First-principles data

According to hybrid DFT (HSE06), CaIrSn (space group P4/nmm) ((001) biaxial strain, ε = +1.5%) (remark: without LO-TO splitting) has a maximum zone-center phonon frequency (no LO-TO splitting) of 210 cm^-1.

According to DFT (r2SCAN), Ca3Nb2O8 (space group C2/m) (remark: without LO-TO splitting) has a maximum zone-center phonon frequency (no LO-TO splitting) of 887 cm^-1.

According to DFT (r2SCAN), SrZnW2O8 (space group I-4) (remark: without LO-TO splitting) has a maximum zone-center phonon frequency (no LO-TO splitting) of 929 cm^-1.

At the DFT (PBEsol) level, Mg2BiSbO6 (space group R-3) (remark: without LO-TO splitting) shows a maximum zone-center phonon frequency (no LO-TO splitting) of 637 cm^-1.

At the DFT (PBEsol) level, V4Mo (space group R-3m) (under 12 GPa pressure) (remark: without LO-TO splitting) shows a maximum zone-center phonon frequency (no LO-TO splitting) of 291 cm^-1.

According to rVV10, ZrSnBr8 (space group P2) (remark: without LO-TO splitting) has a maximum zone-center phonon frequency (no LO-TO splitting) of 268 cm^-1.

At the DFT (r2SCAN) level, Pd2B (space group C2/m) (remark: without LO-TO splitting) shows a maximum zone-center phonon frequency (no LO-TO splitting) of 556 cm^-1.

At the DFT (r2SCAN) level, Ca4Si2Se7S (space group Pm) (+0.8% biaxial strain in the (100) plane) (remark: without LO-TO splitting) shows a maximum zone-center phonon frequency (no LO-TO splitting) of 480 cm^-1.

According to DFT (PBEsol), MgCd3Hg2S6 (space group P3m1) (+1.6% uniaxial strain parallel to [11-20]) (remark: without LO-TO splitting) has a maximum zone-center phonon frequency (no LO-TO splitting) of 355 cm^-1.

At the DFT (PBEsol) level, Hg4CdSeTe4 (space group R3m) (remark: without LO-TO splitting) shows a maximum zone-center phonon frequency (no LO-TO splitting) of 160 cm^-1.

According to CHGNet 0.3.0 (machine-learned potential), BaCrF6 (space group R-3m) (remark: without LO-TO splitting) has a maximum zone-center phonon frequency (no LO-TO splitting) of 438 cm^-1.

According to PET-MAD-S 1.6+D3(BJ) (machine-learned potential), Zn4SeTe3 (space group Pmm2) (remark: without LO-TO splitting) has a maximum zone-center phonon frequency (no LO-TO splitting) of 212 cm^-1.

According to rev-vdW-DF2, Mg2SeI2 (space group P-3m1) (remark: without LO-TO splitting) has a maximum zone-center phonon frequency (no LO-TO splitting) of 306 cm^-1.

At the BLYP level, B4 MgSe (remark: without LO-TO splitting) shows a maximum zone-center phonon frequency (no LO-TO splitting) of 294 cm^-1.

In experiments on unstrained WSe2 (P63/mmc), the highest zone-centre phonon is 310 cm⁻¹ (resonant Raman scattering). At the GFN1-xTB (tight binding) level, 2H-WSe2 ((0001) biaxial strain, ε = +0.75%) (remark: without LO-TO splitting) shows a maximum zone-center phonon frequency (no LO-TO splitting) of 308 cm^-1.

At the Stillinger-Weber (force field) level, HgZn3SeTe3 (space group Amm2) (remark: without LO-TO splitting) shows a maximum zone-center phonon frequency (no LO-TO splitting) of 298 cm^-1.

Experiment gives unstrained InSe (γ (3R), R3m) a highest zone-centre phonon of 225 cm⁻¹ (single crystal, A1 nonpolar mode, Raman scattering). At the vdW-DF3-opt2 level, rock-salt InSe (space group Fm-3m) ((001) biaxial strain, ε_∥ = +2.25%, ε_⊥ = 0) (remark: without LO-TO splitting) shows a maximum zone-center phonon frequency (no LO-TO splitting) of 99 cm^-1.

According to DFT (r2SCAN), Pd2AuIn4 (space group C2/m) (under +1.5% shear between [010] and [001]) (remark: doubtful: the k-mesh, or the interpolation on it, may be too coarse; without LO-TO splitting) has a maximum zone-center phonon frequency (no LO-TO splitting) of 165 cm^-1.

According to DFT (PBEsol), VTa4NbC6 (space group P-3m1) (remark: without LO-TO splitting) has a maximum zone-center phonon frequency (no LO-TO splitting) of 691 cm^-1.

According to DFT (PBEsol), K2MgH3F (space group Immm) ((001) biaxial strain, ε = -1%) (remark: without LO-TO splitting) has a maximum zone-center phonon frequency (no LO-TO splitting) of 1274 cm^-1.

At the DFT (PBEsol) level, TiIn3N4 (space group Pm) (remark: without LO-TO splitting) shows a maximum zone-center phonon frequency (no LO-TO splitting) of 589 cm^-1.

At the HISS level, MnCu2Al Heusler alloy (remark: without LO-TO splitting) shows a maximum zone-center phonon frequency (no LO-TO splitting) of 260 cm^-1.

At the DFT (PBEsol) level, MgHg3S4 (space group P-4m2) (remark: without LO-TO splitting) shows a maximum zone-center phonon frequency (no LO-TO splitting) of 344 cm^-1.

According to DFT (r2SCAN), CsVCl6 (space group R-3) (remark: without LO-TO splitting) has a maximum zone-center phonon frequency (no LO-TO splitting) of 345 cm^-1.